DFT results

crystal & space group & case & method & theoretical band gap [eV] & experiment \\
\hline
vacancy-ordered double perovskite cesium hexachloroplatinate & Fm$\bar{3}$m & +1% [111] uniaxial strain & WC & 1.99 & unstrained Cs2PtCl6 (Fm-3m): optical gap 2.16 eV (powder) \\
Pb2TiSnO6 & P4/mmm & on the lattice of Ba2TiSnO6 & DFT (LDA) & 1.73 & - \\
Mo3 Nb2 W1 & Cmm2 & (001) plane strained biaxially by -2% & DFT-PBE & 0.00 & - \\
Hf2 S1 Se3 & P3m1 & - & HSEsol & 0.89 & Hf2 S1 Se3 (alloy, P-3m1): band gap 1.35 eV (300 K, optical absorption edge) \\
1T-TiSe2 & P-3m1 & at 2 GPa & r²SCAN+rVV10 & 0.00 & TiSe2 (1T, normal (undistorted) phase, P-3m1) at ambient pressure: band gap 0.08 eV (single crystal, ARPES) \\
CuPt-ordered Ga$_{2}$PAs & - & at 1 GPa & HSE06@PBE & 1.59 & Ga2PAs (alloy, F-43m) at ambient pressure: band gap 2.0 eV (300 K) \\
Hf1 Si4 Ti1 & Amm2 & (001) plane strained biaxially by +1.5% & WC & 0.00 & - \\
Ag1 Ga1 O1 Te1 & R3m & at 2 GPa & DFT (r2SCAN) & 0.00 & - \\
Ga1 Li2 O4 V1 & C2/m & keeping the Li$_{2}$GaAlO$_{4}$ lattice & DFT (LDA) & 0.00 & - \\
C2 In1 V1 & P3m1 & uniaxial [0001] strain of +2%, laterally clamped & DFT-PBE & 0.00 & - \\
As3 Ga4 P1 & P$\bar{4}$m2 & - & hybrid DFT (HSE06) & 1.50 & As3 Ga4 P1 (alloy, F-43m): band gap 1.72 eV (film, photoluminescence) \\
Cs2AgBiCl6 & Fm-3m & on the lattice of Cs2AgInCl6 & DFT-PBEsol & 1.45 & unstrained Cs2AgBiCl6 (elpasolite (double perovskite), Fm-3m): band gap 2.77 eV (powder, indirect) \\
Hf1 Pt1 S4 & P2/m & (100) plane strained biaxially by +1% & PBE0@PBE & 1.78 & - \\
Ca1 O2 Sr1 & P$\bar{6}$m2 & - & GW (G0W0 from PBE) & 4.81 & - \\
γ-CuBr & F-43m & - & DFT-PBEsol & 0.42 & band gap 3.07 eV (1.6 K) \\
PZT 50/50 & Pmm2 & (010) plane strained biaxially by +1.5% & GW (G0W0 from PBE) & 3.59 & - \\
Al2 As1 Ga1 Sb2 & Imm2 & at 6 GPa & GW (G0W0 from PBE) & 1.35 & - \\
Mg3 S5 Se1 Zn3 & P3m1 & - & DFT-PBE & 0.26 & - \\
potassium tungstate & C2/m & - & DFT (r2SCAN) & 5.24 & - \\
Ga4 S1 Se1 Te2 & - & isolated sheet, +1.2% in-plane biaxial strain & HSE06@PBE & 2.19 & - \\
Ge1 Nb3 Si3 Ta1 & Pm & - & DFT (LDA) & 0.00 & - \\
Mo1 Pt1 & P$\bar{3}$m1 & - & optB88-vdW & 0.00 & - \\
BiSbTe3 & - & sheet, +1.5% biaxial strain in its plane & HSE06@PBE & 1.06 & - \\
ScAg4 & I4/m & at 8 GPa & WC & 0.00 & - \\
rubidium hexafluorostannate & P$\bar{3}$ & - & DFT-PBE & 5.18 & - \\
orthorhombic germanium selenide & - & - & HSEsol & 1.08 & band gap 1.08 eV (indirect) \\
Ge1 Mg1 O2 & P4mm & - & HSE06@PBE & 2.04 & - \\
As4 Ga1 In4 Sb1 & I4mm & - & DFT-PBEsol & 0.00 & - \\
CuPt-ordered GaAlAs2 & R3m & - & DFT-PBE & 0.67 & - \\
Al2 Ba3 C2 Hf3 & P$\bar{4}$m2 & - & DFT (r2SCAN) & 0.00 & - \\
Li1 O2 Sb1 & R$\bar{3}$m & - & DFT (r2SCAN) & 0.79 & - \\
SnSrZr2O6 & Amm2 & - & DFT-PBEsol & 3.29 & - \\